Formula; Space group; System; Theory; Calculated band gap [eV]; experimental value
YSn3; Pm-3m; (111) slab, film 5.3 angstroms in thickness; RPBE; 0.0; -
Mg4SO3; Pm-3m; -; PBE; 3.8; -
W5Mo; Cmmm; (010) slab, film 8.9 angstroms in thickness; PBEsol; 0.0; -
Sr4HfTiZr2O12; P4/m; -; r²SCAN; 3.2; -
CsRb3IrCuC4; P3m1; (11-20) slab, film 5.5 angstroms in thickness; HSE06; 0.5; -
Sb2SSeTe; R3m; two-dimensional crystal, 1L; LDA; 0.9; -
GaAlO3; R-3; (0001) slab, film 4.4 angstroms in thickness; HSE06@PBE; 4.6; GaAlO3 (alloy, R-3c): band gap = 6.45 eV (film, XPS energy-loss onset)
cubic sodium bismuthide; -; (110) slab, film 8.1 angstroms in thickness; HSE06; 0.0; Na3Bi (monolayer (single triple layer), (001) oriented, P63/mmc): band gap = 0.44 eV (monolayer, film, 5 K, scanning tunnelling spectroscopy)
GeSi2O6; C222; -; PBE0; 7.1; -
GeSiO4; Pc; -; PBEsol; 4.2; -
skippenite (Bi2Se2Te); R-3m; -; LDA; 0.4; Bi2Se2Te (alloy, R-3m): band gap = 0.25 eV (ARPES at 10-80 K)
CsCl-type PdCu; -; (110) slab, film 18.8 angstroms in thickness; PBE; 0.0; bulk PdCu (Pm-3m): band gap = 0 eV (metallic, no gap)
α-tin monoxide; -; two-dimensional crystal, 1L; LDA; 2.9; SnO (P4/nmm): optical gap = 4.2 eV (nanostructure, 1 layer, electron energy-loss onset)
LiBeAs; P4/nmm; (100) surface, 7.5 Å film; HSE06@PBE; 1.9; -
Mg5S3Te2; I-4m2; (100) slab, film 8.6 angstroms in thickness; HSE06; 3.0; -
PbSnO2; P21/m; sheet, 1 layer; HSE06@PBE; 3.4; -